Ta2Na2SeS3 (space group P3m1, trigonal) by DFT-PBEsol -> mean atomic volume 17.9 Å³ per atom
Al2Ga3P4Sb (space group R3m, rhombohedral) by LC-ωPBE -> mean atomic volume 21.1 Å³ per atom
AlB2-type NbB2, under biaxial strain of -0.8% in the (10-10) plane by rev-vdW-DF2 -> mean atomic volume 9.2 Å³ per atom
PtVGe (space group P2_1/m, monoclinic) by DFT-HSE06 -> mean atomic volume 14.3 Å³ per atom
In4BAs2PSb2 (space group Cm, monoclinic) by DFT (LDA) -> mean atomic volume 25.8 Å³ per atom
Hg2Cd3MgS6 (space group P3m1, trigonal), -0.8% uniaxial deformation along [11-20] by DFT-HSE06 -> mean atomic volume 25.1 Å³ per atom
GdSbO4 (space group P2/c, monoclinic) by DFT-HSE06 -> mean atomic volume 13.0 Å³ per atom
Hf2V3Mn (space group R-3m) by DFT (LDA) -> mean atomic volume 14.6 Å³ per atom
Si (space group Ia-3, cubic), under biaxial strain of -1% in the (111) plane by DFT-HSE06 -> mean atomic volume 17.8 Å³ per atom [observed: unstrained Si (Ia-3): volume = 18.26 Å³/atom (diffraction)]
Al2GaScN4 (space group Pm, monoclinic), under 8 GPa pressure by mBEEF -> mean atomic volume 11.1 Å³ per atom
CaAgZnSi2 (space group I-4m2), +3% biaxial strain in the (001) plane by DFT-HSE06 -> mean atomic volume 19.5 Å³ per atom
TlO (space group I4/mmm, tetragonal) by DFT-PBEsol -> mean atomic volume 20.2 Å³ per atom
ZrBa2GeO6 (space group Fm-3m, cubic) by rigid-ion Morse (force field) -> mean atomic volume 13.2 Å³ per atom
Pt3Ti2 (space group C2/m, monoclinic) by r2SCAN+rVV10 -> mean atomic volume 15.2 Å³ per atom
Ga2SrSiN4 (space group I-42m, tetragonal) by DFT-PBEsol -> mean atomic volume 12.1 Å³ per atom
CaMnRhAsP (space group Imm2) by DFT-PBEsol (remark: doubtful: it relaxed to a cell whose proportions differ from the given one's by over 8%) -> mean atomic volume 16.0 Å³ per atom
1T-HfSe2 by rev-vdW-DF2 -> mean atomic volume 24.8 Å³ per atom
Bi2Cd4O (space group I4/mmm, tetragonal) by DFT-HSE06 -> mean atomic volume 23.9 Å³ per atom
Si7C (space group Pmm2) by DFT-HSE06 -> mean atomic volume 17.2 Å³ per atom
WO3 (space group P-42_1m, tetragonal), under biaxial strain of -1.5% in the (001) plane by MACE-MPA-0 (machine-learned potential) -> mean atomic volume 14.2 Å³ per atom [observed: unstrained WO3 (P21/c): volume = 13.22 Å³/atom (diffraction)]
SnPb3S2Se2 (space group Cm) by MACE-MPA-0 (machine-learned potential) -> mean atomic volume 28.3 Å³ per atom
Ni2CaGe2 (space group I4/mmm, tetragonal) by DFT-PBEsol -> mean atomic volume 16.1 Å³ per atom
ZnMg4SSeTe3 (space group Cm, monoclinic) by CAM-B3LYP -> mean atomic volume 28.8 Å³ per atom
ZrNi2Ge2 (space group I4/mmm, tetragonal) by DFT-r2SCAN -> mean atomic volume 14.6 Å³ per atom